With WC, we obtain for tetragonal Hf₂Ir₂Co₂InSn in #115 (on the lattice of Hf2Ir2Co2ZnIn) a theoretical bandgap energy of 0.00 eV.
Calculations on tetragonal TaW₄Mo₅ in #123 with EAM (force field) yield a C44 of 125.7 GPa, a Poisson's ratio from the Hill-averaged bulk and shear moduli of 0.303, a polycrystalline longitudinal elastic wave velocity vl of 5.574 km s⁻¹, a transverse acoustic velocity vT in polycrystalline form of 2.961 km s⁻¹ and a Debye temperature derived from elastic moduli of 390.6 K.
With OFR2, we obtain for rhombohedral Co₅Pd₃ in #160 (remark: doubtful: it includes the strain energy of another functional's geometry) an E_form of 0.10 eV atom⁻¹.
With DFT (r2SCAN), we obtain for Ta5Al2C3 in R-3m a cell volume per atom of 13.7 Å^3/atom.
Calculations on tetragonal Cd₄MnS₄Se in #82 (spins ferromagnetic) with DFT-PBEsol yield a reciprocal of the direction-averaged inverse hole effective mass of 0.199 m0, a Voigt–Reuss–Hill shear modulus of 16.77 GPa, a polycrystalline Young's modulus (Hill) of 46.08 GPa, a C11 of 79.60 GPa, a C12 of 49.36 GPa and a C13 of 54.57 GPa.
With DFT-PBEsol, we obtain for monoclinic ordered LaMg₂.₅Zn₁.₅ in #5 a density of states N(E) averaged over approximately EF ± 0.2 eV of 0.801 states/eV per atom.
Calculations on cubic CaMoF₆ in #225 with DFT (r2SCAN) yield a cell volume per atom of 18.7 Å^3/atom.
Calculations on cubic MnAl in #221 with MS1 (remark: doubtful) yield a cell volume per atom of 13.7 Å^3/atom.
Calculations on rhombohedral Li₄MgP₂ in #166 with DFT-PBEsol yield an electron effective mass m* of 0.17 m0.
Calculations on AgRu2Al3In in Amm2 (+1.2% biaxial strain in the (001) plane) with PET-OMat-S (machine-learned potential) yield a cell volume per atom of 16.0 Å^3/atom.
Calculations on tetragonal Fe₂Ni₉Pb in #123 with BEEF-vdW yield an E_form of 0.01 eV atom⁻¹.
With DFT-PBEsol, we obtain for tetragonal V₃Ir₂ in #123 an E_form of -0.39 eV atom⁻¹.
With PET-MAD-S 1.6 (machine-learned potential), we obtain for trigonal Cd₂ZnSb₂ in #156 a cell volume per atom of 25.8 Å^3/atom.
Calculations on LiRuO3 in R-3m with DFT (r2SCAN) yield an E_form of -1.25 eV atom⁻¹.
Experiment gives C28H18N2O2 (P21/c) at ambient pressure a volume of 9.75 Å³/atom (296 K, diffraction). Calculations on monoclinic C₂₈H₁₈N₂O₂ in #14 (at 3 GPa) with r2SCAN+D4 yield a cell volume per atom of 8.1 Å^3/atom.
In experiments on unstrained NiO (rocksalt, Fm-3m), the hole mass is 6 m_e. Calculations on NiO in R-3m (+0.75% uniaxial strain along [1-100]) with DFT (r2SCAN) (remark: doubtful) yield a reciprocal of the direction-averaged inverse hole effective mass of 1.100 m0.